DFT results

Crystal	Symmetry	Functional	Result	measured
ZnSc2O4	Fd-3m	Boltzmann equation in r2SCAN	share of the lattice thermal conductivity that is tunnelling between modes at 300 K by the Boltzmann equation in r2SCAN 3.54 %; ratio of the best direction's lattice thermal conductivity to the worst's at 300 K by the Boltzmann equation in r2SCAN 1.00; lattice thermal conductivity in r2SCAN at 300 K in the worst direction 15.3 W/(m K); mean width of the phonons, as a share of their frequency, at 300 K by the Boltzmann equation in r2SCAN 1.76 %; mean lattice thermal conductivity at 300 K by the Boltzmann equation in r2SCAN 15.31 W/(m K)	-
AlGeO3	P-31m, No. 162	Boltzmann equation in r2SCAN	share of the lattice thermal conductivity that is tunnelling between modes at 300 K by the Boltzmann equation in r2SCAN 1.26 %; ratio of the best direction's lattice thermal conductivity to the worst's at 300 K by the Boltzmann equation in r2SCAN 1.52; lattice thermal conductivity in its worst direction at 300 K by the Boltzmann equation in r2SCAN 33.20 W/(m K); mean width of the phonons, as a share of their frequency, at 300 K by the Boltzmann equation in r2SCAN 0.59 %; mean lattice thermal conductivity at 300 K by the Boltzmann equation in r2SCAN 44.81 W/(m K); mean lattice thermal conductivity in r2SCAN at 300 K in grains of 20 nm 7.9 W/(m K)	-
ZnSr2S3	Pnma, No. 62	Boltzmann equation in r2SCAN	share of the lattice thermal conductivity that is tunnelling between modes at 300 K by the Boltzmann equation in r2SCAN 9.00 %; ratio of the best direction's lattice thermal conductivity to the worst's at 300 K by the Boltzmann equation in r2SCAN 2.06; lattice thermal conductivity in its worst direction at 300 K by the Boltzmann equation in r2SCAN 1.46 W/(m K); mean width of the phonons, as a share of their frequency, at 300 K by the Boltzmann equation in r2SCAN 2.00 %; mean lattice thermal conductivity in r2SCAN at 300 K 2 W/(m K)	-
In5As3Se3	Pmm2, No. 25	Boltzmann equation in r2SCAN+rVV10	share of the lattice thermal conductivity that is tunnelling between modes at 300 K by the Boltzmann equation in r2SCAN 3.00 %; mean width of the phonons, as a share of their frequency, at 300 K by the Boltzmann equation in r2SCAN 1.40 %; mean lattice thermal conductivity in r2SCAN with dispersion forces at 300 K 3.2 W/(m K)	-
matlockite-type neodymium oxide chloride	-	Boltzmann equation in r2SCAN	share of the lattice thermal conductivity that is tunnelling between modes at 300 K by the Boltzmann equation in r2SCAN 2.31 %; ratio of the best direction's lattice thermal conductivity to the worst's at 300 K by the Boltzmann equation in r2SCAN 3.67; lattice thermal conductivity in its worst direction at 300 K by the Boltzmann equation in r2SCAN 2.12 W/(m K); mean width of the phonons, as a share of their frequency, in r2SCAN at 300 K 2.0 %; mean lattice thermal conductivity at 300 K by the Boltzmann equation in r2SCAN 5.89 W/(m K)	-
BaCa5O6	C2/m	Boltzmann equation in r2SCAN	share of the lattice thermal conductivity that is tunnelling between modes at 300 K by the Boltzmann equation in r2SCAN 16.63 %; ratio of the best direction's lattice thermal conductivity to the worst's at 300 K by the Boltzmann equation in r2SCAN 1.42; lattice thermal conductivity in its worst direction at 300 K by the Boltzmann equation in r2SCAN 2.35 W/(m K); mean width of the phonons, as a share of their frequency, in r2SCAN at 300 K 3.5 %; mean lattice thermal conductivity in r2SCAN at 300 K 2.9 W/(m K)	-
ZnZrNb2O8	P2	Boltzmann equation in r2SCAN	share of the lattice thermal conductivity that is tunnelling between modes at 300 K by the Boltzmann equation in r2SCAN 16.60 %; ratio of the best direction's lattice thermal conductivity to the worst's at 300 K by the Boltzmann equation in r2SCAN 2.12; lattice thermal conductivity in r2SCAN at 300 K in the worst direction 2.06 W/(m K); mean width of the phonons, as a share of their frequency, at 300 K by the Boltzmann equation in r2SCAN 3.15 %; mean lattice thermal conductivity at 300 K by the Boltzmann equation in r2SCAN 3.27 W/(m K)	-
ZnMgO2	P3m1, No. 156	Boltzmann equation in r2SCAN	share of the lattice thermal conductivity that is tunnelling between modes at 300 K by the Boltzmann equation in r2SCAN 0.00 %; ratio of the best direction's lattice thermal conductivity to the worst's at 300 K by the Boltzmann equation in r2SCAN 1.42; lattice thermal conductivity in its worst direction at 300 K by the Boltzmann equation in r2SCAN 36.11 W/(m K); mean width of the phonons, as a share of their frequency, at 300 K by the Boltzmann equation in r2SCAN 0.90 %; mean lattice thermal conductivity at 300 K by the Boltzmann equation in r2SCAN 46.27 W/(m K); mean lattice thermal conductivity in r2SCAN at 300 K in grains of 20 nm 12.3 W/(m K)	-
russellite bismuth tungsten oxide	-	Boltzmann equation in r2SCAN	share of the lattice thermal conductivity that is tunnelling between modes at 300 K by the Boltzmann equation in r2SCAN 29.95 %; ratio of the best direction's lattice thermal conductivity to the worst's at 300 K by the Boltzmann equation in r2SCAN 2.00; lattice thermal conductivity in its worst direction at 300 K by the Boltzmann equation in r2SCAN 1.21 W/(m K); mean width of the phonons, as a share of their frequency, at 300 K by the Boltzmann equation in r2SCAN 4.11 %; mean lattice thermal conductivity in r2SCAN at 300 K 1.97 W/(m K)	-
BaVTeO6	P-31c	Boltzmann equation in r2SCAN	share of the lattice thermal conductivity that is tunnelling between modes at 300 K by the Boltzmann equation in r2SCAN 9.03 %; mean width of the phonons, as a share of their frequency, at 300 K by the Boltzmann equation in r2SCAN 2.47 %	-
TiMg6O8	Fm-3m, No. 225	Boltzmann equation in r2SCAN	share of the lattice thermal conductivity that is tunnelling between modes at 300 K by the Boltzmann equation in r2SCAN 5.79 %; ratio of the best direction's lattice thermal conductivity to the worst's at 300 K by the Boltzmann equation in r2SCAN 1.00; lattice thermal conductivity in r2SCAN at 300 K in the worst direction 12.6 W/(m K); mean width of the phonons, as a share of their frequency, at 300 K by the Boltzmann equation in r2SCAN 1.40 %; mean lattice thermal conductivity at 300 K by the Boltzmann equation in r2SCAN 12.59 W/(m K)	-
LaTlTe2	R-3m, No. 166	Boltzmann equation in r2SCAN+rVV10	share of the lattice thermal conductivity that is tunnelling between modes at 300 K by the Boltzmann equation in r2SCAN 5.50 %; ratio of the best direction's lattice thermal conductivity to the worst's at 300 K by the Boltzmann equation in r2SCAN 1.25; lattice thermal conductivity in its worst direction at 300 K by the Boltzmann equation in r2SCAN 0.99 W/(m K); mean width of the phonons, as a share of their frequency, at 300 K by the Boltzmann equation in r2SCAN 3.42 %; mean lattice thermal conductivity in r2SCAN with dispersion forces at 300 K 1.16 W/(m K)	-
Au2BaP4	Fddd, No. 70	Boltzmann equation in r2SCAN	share of the lattice thermal conductivity that is tunnelling between modes at 300 K by the Boltzmann equation in r2SCAN 8.43 %; ratio of the best direction's lattice thermal conductivity to the worst's at 300 K by the Boltzmann equation in r2SCAN 6.23; lattice thermal conductivity in its worst direction at 300 K by the Boltzmann equation in r2SCAN 0.70 W/(m K); mean width of the phonons, as a share of their frequency, at 300 K by the Boltzmann equation in r2SCAN 1.18 %; mean lattice thermal conductivity at 300 K by the Boltzmann equation in r2SCAN 3.08 W/(m K)	-
Al3PrSrO7	Cmm2, No. 35	Boltzmann equation in r2SCAN	share of the lattice thermal conductivity that is tunnelling between modes at 300 K by the Boltzmann equation in r2SCAN 17.55 %; ratio of the best direction's lattice thermal conductivity to the worst's at 300 K by the Boltzmann equation in r2SCAN 1.28; lattice thermal conductivity in its worst direction at 300 K by the Boltzmann equation in r2SCAN 2.75 W/(m K); mean width of the phonons, as a share of their frequency, at 300 K by the Boltzmann equation in r2SCAN 2.34 %; mean lattice thermal conductivity in r2SCAN at 300 K 3.09 W/(m K)	-
SrSbBr	P21/m, No. 11	Boltzmann equation in r2SCAN+rVV10	share of the lattice thermal conductivity that is tunnelling between modes at 300 K by the Boltzmann equation in r2SCAN 4.54 %; mean width of the phonons, as a share of their frequency, in r2SCAN with dispersion forces at 300 K 1.5 %	-
InMg2AsN4	Pmn21, No. 31	Boltzmann equation in r2SCAN	share of the lattice thermal conductivity that is tunnelling between modes at 300 K by the Boltzmann equation in r2SCAN 0.42 %; ratio of the best direction's lattice thermal conductivity to the worst's at 300 K by the Boltzmann equation in r2SCAN 1.31; lattice thermal conductivity in its worst direction at 300 K by the Boltzmann equation in r2SCAN 30.02 W/(m K); mean width of the phonons, as a share of their frequency, in r2SCAN at 300 K 0.5 %; mean lattice thermal conductivity in r2SCAN at 300 K 36.19 W/(m K)	-
Ge2SiSe6	C2/c, No. 15	Boltzmann equation in r2SCAN+rVV10	share of the lattice thermal conductivity that is tunnelling between modes at 300 K by the Boltzmann equation in r2SCAN 14.14 %; ratio of the best direction's lattice thermal conductivity to the worst's at 300 K by the Boltzmann equation in r2SCAN 1.43; lattice thermal conductivity in its worst direction at 300 K by the Boltzmann equation in r2SCAN 0.89 W/(m K); mean width of the phonons, as a share of their frequency, at 300 K by the Boltzmann equation in r2SCAN 2.18 %; mean lattice thermal conductivity at 300 K by the Boltzmann equation in r2SCAN 1.02 W/(m K)	-
barium zinc oxysulfide	Cmcm, No. 63	Boltzmann equation in r2SCAN	share of the lattice thermal conductivity that is tunnelling between modes at 300 K by the Boltzmann equation in r2SCAN 4.82 %; ratio of the best direction's lattice thermal conductivity to the worst's at 300 K by the Boltzmann equation in r2SCAN 1.60; lattice thermal conductivity in r2SCAN at 300 K in the worst direction 2.56 W/(m K); mean width of the phonons, as a share of their frequency, at 300 K by the Boltzmann equation in r2SCAN 3.14 %; mean lattice thermal conductivity at 300 K by the Boltzmann equation in r2SCAN 3.33 W/(m K)	-
Au2SrO4	I41/a, No. 88	Boltzmann equation in r2SCAN	share of the lattice thermal conductivity that is tunnelling between modes at 300 K by the Boltzmann equation in r2SCAN 1.43 %; ratio of the best direction's lattice thermal conductivity to the worst's at 300 K by the Boltzmann equation in r2SCAN 1.23; lattice thermal conductivity in its worst direction at 300 K by the Boltzmann equation in r2SCAN 13.68 W/(m K); mean width of the phonons, as a share of their frequency, at 300 K by the Boltzmann equation in r2SCAN 0.93 %; mean lattice thermal conductivity in r2SCAN at 300 K 14.73 W/(m K)	-
barium yttrium oxide	Pnma, No. 62	Boltzmann equation in r2SCAN	share of the lattice thermal conductivity that is tunnelling between modes at 300 K by the Boltzmann equation in r2SCAN 7.00 %; ratio of the best direction's lattice thermal conductivity to the worst's at 300 K by the Boltzmann equation in r2SCAN 2.55; lattice thermal conductivity in its worst direction at 300 K by the Boltzmann equation in r2SCAN 3.38 W/(m K); mean width of the phonons, as a share of their frequency, at 300 K by the Boltzmann equation in r2SCAN 2.10 %; mean lattice thermal conductivity in r2SCAN at 300 K 5.32 W/(m K)	thermal conductivity = 3.9 W/(m K) (polycrystal, 88% dense, 298 K, laser flash with Neumann-Kopp heat capacity)
AlGaSb2	R3m, No. 160	Boltzmann equation in r2SCAN+rVV10	share of the lattice thermal conductivity that is tunnelling between modes at 300 K by the Boltzmann equation in r2SCAN 0.13 %; ratio of the best direction's lattice thermal conductivity to the worst's at 300 K by the Boltzmann equation in r2SCAN 1.08; lattice thermal conductivity in its worst direction at 300 K by the Boltzmann equation in r2SCAN 38.12 W/(m K); mean width of the phonons, as a share of their frequency, at 300 K by the Boltzmann equation in r2SCAN 0.39 %; mean lattice thermal conductivity in r2SCAN with dispersion forces at 300 K 40.16 W/(m K)	-
SnGa4Sb2Se	I-42m, No. 121	Boltzmann equation in r2SCAN	share of the lattice thermal conductivity that is tunnelling between modes at 300 K by the Boltzmann equation in r2SCAN 0.92 %; ratio of the best direction's lattice thermal conductivity to the worst's at 300 K by the Boltzmann equation in r2SCAN 1.19; lattice thermal conductivity in its worst direction at 300 K by the Boltzmann equation in r2SCAN 8.67 W/(m K); mean width of the phonons, as a share of their frequency, at 300 K by the Boltzmann equation in r2SCAN 0.78 %; mean lattice thermal conductivity at 300 K by the Boltzmann equation in r2SCAN 9.78 W/(m K); mean lattice thermal conductivity in r2SCAN at 300 K in grains of 20 nm 2.32 W/(m K)	-
Zn5Te4S	Imm2, No. 44	Boltzmann equation in r2SCAN+rVV10	share of the lattice thermal conductivity that is tunnelling between modes at 300 K by the Boltzmann equation in r2SCAN 1.27 %; ratio of the best direction's lattice thermal conductivity to the worst's at 300 K by the Boltzmann equation in r2SCAN 1.28; lattice thermal conductivity in its worst direction at 300 K by the Boltzmann equation in r2SCAN 7.91 W/(m K); mean width of the phonons, as a share of their frequency, at 300 K by the Boltzmann equation in r2SCAN 1.27 %; mean lattice thermal conductivity at 300 K by the Boltzmann equation in r2SCAN 9.02 W/(m K)	-
CuGaSnS4	I-4	Boltzmann equation in r2SCAN	share of the lattice thermal conductivity that is tunnelling between modes at 300 K by the Boltzmann equation in r2SCAN 0.73 %; ratio of the best direction's lattice thermal conductivity to the worst's at 300 K by the Boltzmann equation in r2SCAN 1.34; lattice thermal conductivity in its worst direction at 300 K by the Boltzmann equation in r2SCAN 9.02 W/(m K); mean width of the phonons, as a share of their frequency, at 300 K by the Boltzmann equation in r2SCAN 1.42 %; mean lattice thermal conductivity in r2SCAN at 300 K 10.0 W/(m K)	-
MgZnSeS	P3m1	Boltzmann equation in r2SCAN+rVV10	share of the lattice thermal conductivity that is tunnelling between modes at 300 K by the Boltzmann equation in r2SCAN 0.44 %; ratio of the best direction's lattice thermal conductivity to the worst's at 300 K by the Boltzmann equation in r2SCAN 1.39; lattice thermal conductivity in its worst direction at 300 K by the Boltzmann equation in r2SCAN 13.60 W/(m K); mean width of the phonons, as a share of their frequency, at 300 K by the Boltzmann equation in r2SCAN 1.02 %; mean lattice thermal conductivity in r2SCAN with dispersion forces at 300 K 17.1 W/(m K)	-
CaGaO4B	Ccc2, No. 37	Boltzmann equation in r2SCAN	share of the lattice thermal conductivity that is tunnelling between modes at 300 K by the Boltzmann equation in r2SCAN 14.24 %; ratio of the best direction's lattice thermal conductivity to the worst's at 300 K by the Boltzmann equation in r2SCAN 1.35; lattice thermal conductivity in r2SCAN at 300 K in the worst direction 2.90 W/(m K); mean width of the phonons, as a share of their frequency, at 300 K by the Boltzmann equation in r2SCAN 2.55 %; mean lattice thermal conductivity at 300 K by the Boltzmann equation in r2SCAN 3.32 W/(m K)	-
RhLaI	P-3m1, No. 164	Boltzmann equation in r2SCAN+rVV10	share of the lattice thermal conductivity that is tunnelling between modes at 300 K by the Boltzmann equation in r2SCAN 2.19 %; mean width of the phonons, as a share of their frequency, at 300 K by the Boltzmann equation in r2SCAN 1.39 %	-
ScVO8Te2	P21/c, No. 14	Boltzmann equation in r2SCAN	share of the lattice thermal conductivity that is tunnelling between modes at 300 K by the Boltzmann equation in r2SCAN 44.55 %; ratio of the best direction's lattice thermal conductivity to the worst's at 300 K by the Boltzmann equation in r2SCAN 1.60; lattice thermal conductivity in its worst direction at 300 K by the Boltzmann equation in r2SCAN 0.85 W/(m K); mean width of the phonons, as a share of their frequency, at 300 K by the Boltzmann equation in r2SCAN 4.34 %	-
Ag2MgGeS4	I-4	Boltzmann equation in r2SCAN	share of the lattice thermal conductivity that is tunnelling between modes at 300 K by the Boltzmann equation in r2SCAN 21.96 %; ratio of the best direction's lattice thermal conductivity to the worst's at 300 K by the Boltzmann equation in r2SCAN 1.16; lattice thermal conductivity in its worst direction at 300 K by the Boltzmann equation in r2SCAN 0.61 W/(m K); mean width of the phonons, as a share of their frequency, at 300 K by the Boltzmann equation in r2SCAN 5.13 %; mean lattice thermal conductivity at 300 K by the Boltzmann equation in r2SCAN 0.68 W/(m K)	-
tristrontium aluminate	I4/mmm, No. 139	Boltzmann equation in r2SCAN	share of the lattice thermal conductivity that is tunnelling between modes at 300 K by the Boltzmann equation in r2SCAN 5.47 %; ratio of the lattice thermal conductivity in r2SCAN at 300 K in the best direction to that in the worst 1.62; lattice thermal conductivity in r2SCAN at 300 K in the worst direction 6.32 W/(m K); mean width of the phonons, as a share of their frequency, in r2SCAN at 300 K 1.8 %; mean lattice thermal conductivity at 300 K by the Boltzmann equation in r2SCAN 8.93 W/(m K)	-
cadmium carbodiimide	R-3m, No. 166	Boltzmann equation in r2SCAN	share of the lattice thermal conductivity that is tunnelling between modes at 300 K by the Boltzmann equation in r2SCAN 7.72 %; ratio of the best direction's lattice thermal conductivity to the worst's at 300 K by the Boltzmann equation in r2SCAN 1.65; lattice thermal conductivity in its worst direction at 300 K by the Boltzmann equation in r2SCAN 5.65 W/(m K); mean width of the phonons, as a share of their frequency, at 300 K by the Boltzmann equation in r2SCAN 4.57 %; mean lattice thermal conductivity at 300 K by the Boltzmann equation in r2SCAN 6.87 W/(m K)	-
chalcopyrite zinc tin diphosphide	-	Boltzmann equation in r2SCAN	share of the lattice thermal conductivity that is tunnelling between modes at 300 K by the Boltzmann equation in r2SCAN 0.46 %; ratio of the best direction's lattice thermal conductivity to the worst's at 300 K by the Boltzmann equation in r2SCAN 1.03; lattice thermal conductivity in its worst direction at 300 K by the Boltzmann equation in r2SCAN 37.75 W/(m K); mean width of the phonons, as a share of their frequency, at 300 K by the Boltzmann equation in r2SCAN 0.36 %; mean lattice thermal conductivity in r2SCAN at 300 K 38.1 W/(m K)	thermal conductivity = 4.2 W/(m K) (polycrystal, 300 K, flash thermal diffusivity)